Simulation summary

Ag2RuCO2F6 (space group P-1) was studied in HSE06 hybrid DFT, where its calculated minimum direct energy gap equals 2.35 eV.
Within PET-MAD, harmonic, on a structure that the potential relaxed and DFT didn't, CaMo₄Au₂ (space group No. 65) is found to have a lowest Γ-point optical phonon frequency from a machine-learned potential (negative if imaginary) of 6 cm⁻¹, an ω_max(Γ) (MLIP, no LO-TO splitting) of 234 cm⁻¹, a lowest cell-doubling zone-boundary phonon frequency (MLIP, imaginary modes shown as negative) of -48 cm⁻¹, a MLIP minimum phonon frequency ω_min (negative if imaginary, otherwise 0) of -48 cm⁻¹ and a highest phonon frequency from a machine-learned interatomic potential of 275 cm⁻¹.
CdZn4Te5 (space group P21) was studied in AMSET (on r2SCAN's bands), where its electron mobility in the cell equals 635.2 cm² V⁻¹ s⁻¹ and its hole drift mobility in the PV cell equals 62.4 cm² V⁻¹ s⁻¹.
Within r2SCAN+rVV10, MgHgZn₂Te₄ (space group No. 121) is found to have a compression modulus of 46 GPa.
YPdAs (space group Pnma) was studied in r2SCAN meta-GGA, where its E_f equals -1.3 eV/atom.
AgInTe2 (space group P-4m2) was studied in r2SCAN meta-GGA, where its volume equals 34 Å³/atom. Experiment gives AgInTe2 (I-42d) a volume of 33.02 Å³/atom (diffraction).
TiNi₆Si (space group No. 123) was studied in r2SCAN meta-GGA, where its compression modulus equals 226 GPa.
Within r2SCAN meta-GGA, the (111) Hf₂Si surface (space group No. 62) is found to have a work function Φ of 4.2 eV.
Within r2SCAN meta-GGA, the (100) surface of SrCeEuYBi2Au2O12 (space group P1) (remark: may be polar) is found to have a surface formation energy of 0.8 J/m².
AgHf₂O₃(BO₃) (space group No. 2) was studied in HSE06 hybrid DFT, where its E_f equals -2.8 eV/atom.
LaMn2Ge2H (space group I4mm) was studied in r2SCAN meta-GGA, where its ρ_calc equals 6.50 g/cm3, its decomposition energy (negative if stable) equals 69 meV/atom, its energy of cohesion equals 3.90 eV/atom and its total density of states (TDOS) at EF equals 0.18 per eV per atom.
Mn₃Te₄ (space group No. 227) was studied in r2SCAN meta-GGA, where its magnetization M equals 1.9 Bohr magnetons per atom.